As measured, LiBiO3 (Pccn) has a band gap of 1.63 eV. HSE06@PBE gives LiBiO3 (R-3c) a calculated band gap Eg of 1.49 eV.
DFT-PBE predicts that LiBiPb2O6 (P4/mmm) has a ρ of 7.858 g/cc, an average nearest-neighbor distance of 2.294 Å, a unit-cell parameter a of 4.213 Å, a lattice constant c of 8.647 Å and a ⟨dNN⟩ (Pb site, 6-fold coordination) of 2.156 Å.
Measurements on unstrained Mg0.25Zn0.75Te (alloy, F-43m) find a band gap of 2.4 eV (UV-vis-NIR transmittance). mBJ gives ordered Mg0.25Zn0.75Te (Amm2) ((001) plane strained biaxially by -0.75%) a calculated band gap Eg of 2.39 eV.
Experiment gives LaLuO3 (Pnma) an optical gap of 5.6 eV (perovskite). PBE+D3 gives perovskite LaLuO3 a calculated direct band gap of 4.655 eV.
PET-OMat-S (machine-learned potential) gives Cd2 S1 Se1 Te2 Zn2 (P3m1) a Hill-averaged shear modulus GH of 18.20 GPa, a VRH-averaged elastic modulus E of 48.07 GPa, an elastic stiffness c11 of 71.42 GPa, an elastic stiffness c12 of 35.04 GPa, an elastic stiffness c13 of 26.65 GPa and an elastic stiffness c33 of 83.10 GPa.
Experimentally, unstrained TlBr (cubic, Pm-3m) has a band gap of 2.68 eV (298 K). GW (G0W0 from LDA) predicts that rock-salt TlBr (Fm-3m) (+2.4% uniaxial strain along [001]) has a calculated band gap Eg of 3.21 eV.
DFT-PBEsol predicts that Al2 As1 B1 Sb2 (P3m1) has a bulk modulus B0 of 62 GPa.
DFT-PBE gives CdSnP2 chalcopyrite an atomic volume of 26.6 Å^3/atom.